Calculated properties

InScZnO4 (R3m), pressurized to 4 GPa
functional: MACE-MPA-0 (machine-learned potential)
volume per atom: 12.7 Å³ per atom

TiMo2Co2Si3 (Cmcm)
functional: r²SCAN+rVV10
average DOS within approximately ±0.4 eV of the Fermi level: 0.423 states/eV per atom

MgZnSe2 (P3m1)
functional: SevenNet-0 (machine-learned potential)
isotropic shear modulus μ (Hill approximation): 18.55 GPa
aggregate Young's modulus Y (VRH): 49.53 GPa
elastic constant C11: 75.11 GPa
elastic constant C12: 39.63 GPa
elastic constant C13: 32.44 GPa
elastic constant C33: 90.87 GPa

KSbSe2 (P2/c)
functional: HSE06@PBE
calculated band-gap energy: 1.80 eV

Sc2InN3 (C2/m), (001) plane strained biaxially by -0.8%
functional: DFT-LDA
hole conductivity effective mass (directional harmonic mean): 0.456 m₀
elastic strain energy: 2.156 meV/atom
average in-plane normal stress (+ tensile, − compressive): -3.644 GPa

Ti2NbCN2 (P-3m1), -4.5% biaxial strain in the (0001) plane
functional: MACE-MPA-0 (machine-learned potential)
elastic strain energy: 78.12 meV/atom
average in-plane normal stress (+ tensile, − compressive): -30.37 GPa

FeCo6Pt7 (P4/mmm), pressurized to 10 GPa
functional: optB88-vdW
average DOS within approximately ±0.4 eV of the Fermi level: 1.169 states/eV per atom
spin polarisation of the electronic states near the Fermi level: -53.42 %
maximum local spin moment: 2.836 μB

CSi2N4 (P21/m)
functional: GFN1-xTB (tight binding)
lowest Γ-point phonon frequency excluding acoustic modes (imaginary reported as negative): 170.1 cm-1

Cd2HgTe3 (I-4m2), -2.4% biaxial strain in the (001) plane, other dimensions held
functional: PET-OMAD-S (machine-learned potential)
remark: without LO-TO splitting
maximum zone-center phonon frequency (no LO-TO splitting): 160 cm-1

VMoC2 (P4/mmm), (110) plane strained biaxially by +2.25%
functional: PET-OMAD-S (machine-learned potential)
volume per atom: 9.8 Å³ per atom

SrCu2O2 (I4_1/amd), (110) plane strained biaxially by -2%
functional: DFT (PBE)
elastic strain energy: 5.294 meV/atom
average in-plane normal stress (+ tensile, − compressive): -2.729 GPa

Ga4Sb3P (P-43m)
functional: DFT (PBEsol)
cell length a: 5.942 Å
density: 5.344 g/cm3
mean distance to the closest neighbouring atom: 2.501 Å

γ-TiCu (P4/nmm)
functional: DFT (PBE)
cell length a: 3.127 Å
c-axis lattice parameter: 5.924 Å
density: 6.388 g/cm3
mean distance to the closest neighbouring atom: 2.608 Å
shortest center-to-vertex distance in the Ti coordination polyhedron: 2.646 Å
maximum first-shell bond length around titanium: 3.159 Å
expt.: a = 3.107, c = 5.919 Å (γ, B11); TiCu (amorphous): density 6.25 g/cm³

AcH2 (Fm-3m), uniaxial strain ∥ [111]: -2.25%, transverse dimensions constant
functional: r2SCAN meta-GGA
average DOS within approximately ±0.2 eV of the Fermi level: 0.285 states/eV per atom
mean Fermi speed: 6.010 10⁵ m/s
elastic strain energy: 3.429 meV/atom
uniaxial stress (tension positive): -2.851 GPa

SnSiO4 (Cmmm), -2% biaxial strain in the (001) plane
functional: DFT (PBEsol)
elastic strain energy: 11.52 meV/atom
average in-plane normal stress (+ tensile, − compressive): -9.095 GPa

Cu2SnS3 (Cc)
functional: DFT-LDA
cell length a: 6.527 Å
lattice parameter b: 11.29 Å
c-axis lattice parameter: 6.547 Å
density: 4.999 g/cm3
mean distance to the closest neighbouring atom: 2.269 Å
conventional unit-cell parameter β: 109.7 °
expt.: a = 6.65, b = 11.53, c = 6.66 Å (powder, on the paper's own axes), density 4.708 g/cm³ (monoclinic, X-ray density)